Calculated properties

LDA predicts that C2MoSi in P3m1 ((10-10) biaxial strain, ε = +2.4%) has a calculated energy gap of 0.00 eV.

rSCAN predicts that Ca3PbS in Pm-3m (under 1 GPa pressure) has a calculated energy gap of 0.15 eV.

PBEsol predicts that MgCu2-type V2Zr ((110) biaxial strain, ε = +1%) has a calculated energy gap of 0.00 eV. Measurements on unstrained V2Zr (Fd-3m) find a band gap of 0 eV (a metal, no gap).

PBEsol predicts that KLaTi2O6 in Amm2 has a calculated energy gap of 1.88 eV.

HSE06@PBE predicts that zinc-blende InP in F-43m (-4.5% biaxial strain in the (001) plane) has a calculated energy gap of 1.19 eV. Experiment gives unstrained InP (zincblende, F-43m) a band gap of 1.42 eV (0 K).

GW (G0W0 from LDA) predicts that ordered Sc0.5Al0.5N in P4/mmm has a calculated energy gap of 1.81 eV.

PBE predicts that Ge3LiO4 in Cmmm (under 20 GPa pressure) has a calculated energy gap of 0.00 eV.

PBE predicts that CNZr2 in P4/mmm (ordered, space group P4/mmm, 22% unlike pairs) has a calculated energy gap of 0.00 eV.

PBE+D3(BJ) predicts that ordered W0.25Mo0.75S2 in Imm2 ((010) biaxial strain, ε = -1.5%) has a calculated energy gap of 0.81 eV.

PBEsol gives Pd2In3Al in Cmmm a calculated energy gap of 0.00 eV.

WC gives InAlBN3 in P3m1 a calculated energy gap of 0.80 eV.

RPBE gives PSbScTa in P-6m2 (ordered, space group P-6m2, 5% unlike pairs) a calculated energy gap of 0.00 eV.

GW (G0W0 from PBEsol) gives ordered Al0.25In0.75P in P-43m (uniaxially strained by -1% along [110]) a calculated energy gap of 1.79 eV. In experiments on Al0.25In0.75P (alloy, P63mc), the band gap is 2.05 eV (nanostructure, 300 K, cathodoluminescence).

optB88-vdW gives CdMg4S3Se2 in R3m a calculated energy gap of 2.18 eV.

GW (G0W0 from PBE) gives CuLaOSe in P4/nmm a calculated energy gap of 2.28 eV. Experimentally, it has a band gap of 2.8 eV (powder, diffuse reflectance absorption edge).

LDA predicts that C3Ge5 in Cm (+3% (001) biaxial strain, out-of-plane dimension fixed) has a calculated energy gap of 0.00 eV.

PBEsol gives a sheet of CdSn3O4 a calculated energy gap of 1.55 eV.

PBE0 gives SiGe in R3m (+0.8% biaxial strain in the (0001) plane) a calculated energy gap of 1.65 eV. Measurements on Si0.5Ge0.5 (alloy, amorphous) find an optical gap of 1.43 eV (film, hydrogenated a-Si,Ge:H, about 50 at.% Ge, magnetron sputtered, Tauc plot).

MS2 gives InGa3O6 in R3 (+3% biaxial strain in the (0001) plane) a calculated energy gap of 2.09 eV. Experimentally, (In0.25Ga0.75)2O3 (alloy) has a band gap of 4.55 eV (film).

GFN1-xTB (tight binding) predicts that 19H-CSi has a calculated energy gap of 2.31 eV. Experiment gives CSi (6H, P63mc) a band gap of 2.86 eV (300 K).

AM05 gives TeZn in P6422 a calculated energy gap of 0.50 eV. In the lab, TeZn (F-43m) shows a band gap of 2.26 eV (298 K).

GLLB-SC gives Ca3P2 in P-3m1 (uniaxially strained by +2% along [11-20]) a calculated energy gap of 1.85 eV.

GLLB-SC predicts that a sheet of InGaSSe has a calculated energy gap of 2.90 eV.

PBE0@PBE predicts that TlAsF6 in R-3 has a calculated energy gap of 7.02 eV.